DFT results

At the LDA level, a magnesium-on-germanium substitution (Mg_Ge) in A15 V3Ge (Pm-3n) (site fraction 1/8) shows a density of states within about 0.4 eV of the Fermi energy of 1.313 states/eV per atom.

At the HSE06 level, TaSi6C7 (R3m) (remark: doubtful: the average over energy may be far from the value at the Fermi level itself, and can even change the other way) shows a density of states within about 0.4 eV of the Fermi energy of 0.114 states/eV per atom.

According to SevenNet-0 (machine-learned potential), MgGa2Se4 (P-42m) has a C44 of 21.95 GPa, a Hill-averaged Poisson ratio of 0.283, an aggregate compressional wave velocity VP of 3.766 km s⁻¹, a transverse sound velocity vt of the polycrystalline aggregate of 2.071 km s⁻¹ and a Debye temperature from elastic constants of 231.1 K.

At the SCAN+rVV10 level, Sc substituting for Ta in TaSi2 (P3212) (1 in 9) shows a density of states within about 0.4 eV of the Fermi energy of 0.261 states/eV per atom.

At the LDA level, the neutral bismuth vacancy (V_Bi) in demicheleite-(I) (BiSI) (Pnma) (24-atom supercell) shows a calculated maximum gap around the Fermi energy of 0.665 eV and a calculated energy gap between occupied and unoccupied states of 0.000 eV. When undoped BiSI (Pnma) is measured, the band gap is 1.63 eV (band-edge photoluminescence peak at room temperature).

According to Stillinger-Weber (force field), Cd6Te5Se (Cm) has a Debye temperature from elastic constants of 197.7 K.

At the HSE06 level, a (110) film of MoP (about 8 Å thick, with As for the outermost P) shows a density of states within about 0.2 eV of the Fermi energy of 0.554 states/eV per atom.

At the mBEEF level, the (010) surface of Pb5SSe3Te (Cm) (8.7 Å film) shows a calculated Eg of 1.47 eV.